Simulation summary

Q: What does r2SCAN+D3(BJ) give for SrCd2As2O8 in R-3?
A: The volume is 13 Å³/atom.

Q: What does r2SCAN+rVV10 give for Fe7Al2 in P-3m1 (at 9 GPa)?
A: The volume is 11 Å³/atom.

Q: What does DFT (PBEsol) give for monoclinic Sn5GeSiC3 in Cm?
A: The volume is 20 Å³/atom.

Task: estimate the DFT (PBEsol) result for chalcopyrite AIS.
Answer: volume 24 Å³/atom
As measured, it has a volume of 24.16 Å³/atom (diffraction).

Task: estimate the PBEsol+U result for Mg2ZnCu2O5 in Imm2.
Answer: volume 12 Å³/atom

Q: What does HSE06 hybrid DFT give for tetragonal AgPdAu6 in I4/mmm?
A: The volume is 17 Å³/atom.

Q: What does PET-OMAD-S (machine-learned potential) give for La4Y2O9 in P3m1?
A: The volume is 15 Å³/atom.

Task: estimate the rev-vdW-DF2 result for rhombohedral arsenic(III) selenide in R-3m (+3.6% biaxial strain in the (0001) plane).
Answer: volume 24 Å³/atom
As measured, unstrained As2Se3 (P21/c) has a volume of 25.93 Å³/atom (diffraction).

Task: estimate the PET-OMat-S (machine-learned potential) result for trigonal Ti4CN3 in P-3m1.
Answer: volume 10 Å³/atom

Task: estimate the optPBE-vdW result for BaZn3Al in I4mm.
Answer: volume 23 Å³/atom

Task: estimate the mBEEF result for tetragonal Mg6AuZn in I4/mmm.
Answer: volume 20 Å³/atom

Q: What does DFT-LDA give for trigonal ordered Mg0.25Zn0.75Se0.5Te0.5 in P3m1 (-1.2% biaxial strain in the (0001) plane)?
A: The volume is 25 Å³/atom.